strontium palladium bromide SrPdBr6 (space group R-3, no. 148) by PBEsol -> volume 29.2 Å³ per atom
magnesium ruthenium gallium germanide Mg3RuGa3Ge2 (space group P-62m, no. 189) by MACE-MPA-0 (machine-learned potential) -> volume 17.7 Å³ per atom
B4N2PAs (space group R3m, no. 160), +2.4% uniaxial strain along [11-20] by SevenNet-l3i5 (machine-learned potential) -> volume 8.8 Å³ per atom
Au-Al compound Au2Al (space group P-62m, no. 189) by r2SCAN-L -> volume 16.9 Å³ per atom
La-Ni-Zn compound La2NiZn (space group Amm2, no. 38) by PET-OMat-S (machine-learned potential) -> volume 25.5 Å³ per atom
Sb2Ga2S5Se (space group C2, no. 5) by SevenNet-l3i5 (machine-learned potential) -> volume 26.9 Å³ per atom
barium calcium copper silicide BaCaCu2Si2 (space group P-3m1, no. 164) by HISS -> volume 22.8 Å³ per atom
Mg-Ir-Zn compound Mg2Ir3Zn3 (space group Amm2, no. 38) by vdW-DF2 (remark: doubtful: this method may have relaxed the cell to another structure than the given one) -> volume 16.6 Å³ per atom
cadmium mercury zinc telluride CdHgZn2Te4 (space group P-42m, no. 111) by PET-OMat-S+D3(BJ) (machine-learned potential) -> volume 31.4 Å³ per atom
tau-manganese aluminum (space group P4/mmm, no. 123) by rSCAN -> volume 13.4 Å³ per atom
L10 NbIr, +0.8% biaxial strain in the (110) plane by N12 -> volume 15.7 Å³ per atom [expt.: unstrained NbIr (P4/mmm): volume = 15.66 Å³/atom (diffraction)]
scandium chromium gold carbide Sc2CrAuC (space group P4/mmm, no. 123), at 4 GPa by mBEEF -> volume 15.7 Å³ per atom
Sn2SSeTe2 (space group Pm, no. 6) by optB88-vdW -> volume 29.5 Å³ per atom
tungsten silicide WSi (space group P4/nmm, no. 129), +1% uniaxial strain along [100] by PBEsol -> volume 14.0 Å³ per atom
Tl2HfZrS4Cl2 (space group Pm, no. 6) by r²SCAN -> volume 26.8 Å³ per atom
magnesium iridium gallium germanide Mg3IrGa3Ge2 (space group P-62m, no. 189) by r²SCAN -> volume 17.5 Å³ per atom
Be3Hg2SSe4 (space group R3m, no. 160) by HSE06 -> volume 20.9 Å³ per atom
SnGeSiO6 (space group P312, no. 149) by rigid-ion Morse (force field) -> volume 9.9 Å³ per atom
Sc2NS (space group R-3m, no. 166) by PBEsol -> volume 13.9 Å³ per atom
In2Ga3P3Sb2 (space group R3m) by MACE-MPA-0 (machine-learned potential) -> volume 26.6 Å³ per atom
InBNP (space group R3m, no. 160), at 10 GPa by WC -> volume 12.9 Å³ per atom
Sc-Mo compound ScMo5 (space group C2/m, no. 12), -1.5% biaxial strain in the (001) plane by SevenNet-0 (machine-learned potential) -> volume 17.0 Å³ per atom
hafnium zirconium rhodium arsenide HfZrRh2As2 (space group P-4m2, no. 115) by PBEsol -> volume 18.2 Å³ per atom
Ba-Sr-Zn-Ga compound BaSrZnGa (space group R3m, no. 160) by r²SCAN -> volume 37.3 Å³ per atom